Calculated properties

Ti12SiN16 [#217], face: (1 0 0) by a learned potential, on slabs that it relaxed and DFT didn't -> mean surface energy of the equilibrium shape, from slabs that a learned potential relaxed and DFT didn't 1.70 J/m², share of the equilibrium shape on its main form of face, from slabs that a learned potential relaxed and DFT didn't 64 %, flatness of the equilibrium shape, from slabs that a learned potential relaxed and DFT didn't 1, elongation of the equilibrium shape, from slabs that a learned potential relaxed and DFT didn't 1, sphericity of the equilibrium shape, from slabs that a learned potential relaxed and DFT didn't 0.85, share of the equilibrium shape on {100}, from slabs that a learned potential relaxed and DFT didn't 64 %
Lu12Zr10GeSiO42 [#1] by r²SCAN -> volume 14.2 Å³/atom
Ni6VO8 [#225] by r2SCAN+U -> bulk modulus 180 GPa
Sc5O7 [C2/m] by r2SCAN+rVV10 -> volume 10.8 Å³/atom
Li2Mg2Hg3Al2S9 [#1], S-site P by r2SCAN+rVV10, against HSE06's band edges -> defect's donor level, below the conduction-band bottom 1.79 eV, defect's acceptor level, above the valence-band top 1.09 eV, defect's deepest level, from the nearer band edge 1.09 eV, peak energy of the acceptor's emission 1.39 eV, defect's classical barrier to capture 1.06 eV
RbCuZnTe2 [#119] by r²SCAN -> density 5.48 g/cm³, energy above competing phases 25 meV/atom, cohesive energy 2.78 eV/atom
GeSi7O16 [P3121] by HSE06 -> calculated band gap 7.30 eV
Ca8Cd7As6Se6 [#6] by r2SCAN+rVV10 -> formation energy -1.31 eV/atom
(0 0 1)-oriented Ti3BN surface [#63] by PBEsol -> surface energy 2.75 J/m2
TiRe4N3 [#187] by r²SCAN -> volume 10.9 Å³/atom
Er6RuPd2 [#189], H at an interstitial site by r²SCAN (remark: 4f moments left out) -> binding energy of one added H atom 0.93 eV, volume that one added H atom takes up 4.5 Å³, change of the cell's net moment with one H atom added 0.00 μB
Ca2PaN3 [#12] by r²SCAN -> shear modulus 76 GPa, Young's modulus 192 GPa
Cd2Zn2PSeSBr [#4], neutral Cd monovacancy, Cd-rich conditions by r²SCAN -> formation energy 1.34 eV
Bi2MgO4 [#135] by HSE06 -> calculated band gap 3.49 eV
(0 1 0)-oriented TiSi39C40 surface [#6] by RPBE -> adsorption energy of C by RPBE 2.44 eV
strontium zinc oxide (SrZnO2) [#62] by DD-RSH-CAM with spin-orbit coupling -> calculated band gap 5.35 eV [observed: SrZnO2 (Pnma): band gap 3.95 eV (nanostructure, optical absorption edge)]
Li2H4TeO6 [C2/c] by r2SCAN+D4 -> shear modulus 36 GPa, Young's modulus 88 GPa
TiTeO5 [#14] by DD-r2SCANH with spin-orbit coupling -> excess of the least direct gap over the band gap by DD-r2SCANH 0.15 eV
(1 0 1)-oriented ω-FeCu2Al7 surface, spin-restricted by r²SCAN -> surface energy 1.44 J/m2
Ba4TcO6 [#123] by r²SCAN -> density 6.33 g/cm³, energy above competing phases 20 meV/atom, cohesive energy 5.48 eV/atom
GeSi9 [#166] by the study of doping limits (r2SCAN, against HSE06's band edges) -> n-type doping limit below the conduction-band bottom -1.13 eV, p-type doping limit above the valence-band top -1.61 eV
(1 0 0)-oriented Pd6Hg2B surface [#225] by r²SCAN -> surface energy 1.29 J/m2
La3TaN4 [#12] by r²SCAN -> magnetic moment 0.00 μB/atom
Zn3BeAlAsS4 [#1] by r²SCAN -> formation energy -0.92 eV/atom